DFT results

1. Heusler Co2FeGe [Fm-3m], arsenic-for-iron substitution, 1-in-8 replacement: r2SCAN+rVV10 density of electronic states g(E) within roughly 0.4 eV on either side of the Fermi level 0.280 states/eV per atom, electron spin polarization in an energy window around EF 9.48 %, total spin moment per cell 45 Bohr magnetons, highest spin magnetic moment among all atomic sites 3.161 Bohr magnetons
2. EuH2 [Pnma]: DFT-PBEsol unit-cell edge length a 5.932 Å, b-axis lattice constant 3.628 Å, unit-cell parameter c 6.902 Å, ρ 6.886 g cm⁻³, average nearest-neighbour interatomic distance 2.345 Å, smallest interatomic separation 2.285 Å [experiment: a = 6.261, b = 3.81, c = 7.224 Å (powder X-ray diffraction, on the paper's own axes)]